{"compound": "3R-copper aluminum oxide", "system": "temperature: 300, carriers: electrons, doping: 19", "method": "r²SCAN", "second-best-axis μn at 300 K computed with AMSET [cm² V⁻¹ s⁻¹]": 64, "ratio of POP to total scattering rate for electrons in the pristine crystal at T = 300 K [%]": 60, "polar optical phonon scattering rate of electrons in the pure crystal at 300 K [per ps]": 13.5, "μn from AMSET at 300 K and 10¹⁹ electrons/cm³ [cm² V⁻¹ s⁻¹]": 40, "electrical conductivity σ calculated with AMSET for 10¹⁹ cm⁻³ electron doping at 300 K [S/cm]": 65, "(S²σ)_max along the best-performing axis (n-type, T = 300 K, AMSET) [μW/(cm K²)]": 10.0}
{"compound": "Ca2PBr", "space_group": "R-3m", "method": "r2SCAN+rVV10", "ρ [g/cc]": 2.98, "decomposition energy (negative if stable) [meV/atom]": -39, "cohesive energy per atom [eV atom⁻¹]": 4.17}
{"compound": "TmTa2B6", "space_group": "P6/mmm", "method": "r²SCAN", "second-highest principal plasma energy divided by the highest": 1, "solar-weighted absorptance of a planar surface [%]": 39, "T_vis (daylight, 200 nm thick film) [%]": 0.00, "LSPR quality factor −ε′/ε″ (λ = 555 nm)": 0.00, "reflectance (555 nm) [%]": 48, "ΔR between polarizations at 555 nm [points]": 4}
{"compound": "Gd2Ni7", "space_group": "R-3m", "method": "r²SCAN", "fraction of the positive contribution to thermal expansion canceled by modes with negative Grüneisen parameters at 300 K (r2SCAN) [%]": 0.00, "orientationally averaged coefficient of linear thermal expansion αL at 300 K from fully quasiharmonic r²SCAN calculations [10⁻⁶/K]": 11.8}
{"compound": "ZrTiN2", "space_group": "R-3m", "method": "isotropic Eliashberg theory in r2SCAN", "superconducting critical temperature Tc (isotropic Migdal–Eliashberg, r2SCAN, with any spin–orbit coupling correction) [K]": 13.0}
{"compound": "Ca4TeS3", "space_group": "Pm-3m", "method": "Boltzmann equation in r2SCAN", "relative coherence contribution to the lattice thermal conductivity at 300 K (BTE, r2SCAN) [%]": 3.99, "lattice thermal conductivity anisotropy ratio κ_max/κ_min at 300 K (BTE, r2SCAN)": 1.00, "smallest eigenvalue of the κL tensor at 300 K (r2SCAN-BTE) [W m⁻¹ K⁻¹]": 5.61, "⟨Γ/ω⟩ (phonon BTE, r2SCAN, 300 K) [%]": 2.44, "average lattice thermal conductivity at 300 K from the Boltzmann transport equation with r2SCAN [W m⁻¹ K⁻¹]": 5.61, "r²SCAN κl,avg at T = 300 K and grain size d = 20 nm [W m⁻¹ K⁻¹]": 2.37}
{"compound": "Cs2NaAsBr6", "space_group": "Fm-3m", "method": "r2SCAN+rVV10", "ρ [g/cc]": 4.22, "decomposition energy (negative if stable) [meV/atom]": 25, "cohesive energy per atom [eV atom⁻¹]": 2.87}
{"compound": "Fe9Ga2O12", "space_group": "P-1", "method": "r2SCAN+U", "lowest optical phonon frequency ω_opt(Γ) [cm⁻¹]": 121}
{"compound": "Ca2Cu3AlGe4", "space_group": "P-4m2", "method": "r²SCAN", "ΔEf [eV atom⁻¹]": -0.43}
{"compound": "MgHg2Se2S", "space_group": "Cmc21", "method": "HSE", "calculated direct gap Eg^dir [eV]": 1.25, "calculated band-gap energy (incl. SOC) [eV]": 1.17, "ρ [g/cc]": 6.29, "decomposition energy (negative if stable) [meV/atom]": 56}
{"compound": "AgMgInSe3", "space_group": "C222_1", "method": "r2SCAN+rVV10", "ΔEf [eV atom⁻¹]": -0.81}
{"compound": "LaGa2", "space_group": "P6/mmm", "method": "r²SCAN", "ΔEf [eV atom⁻¹]": -0.82, "experiment": "formation enthalpy -207.6 kJ/mol (298 K, direct synthesis calorimetry)"}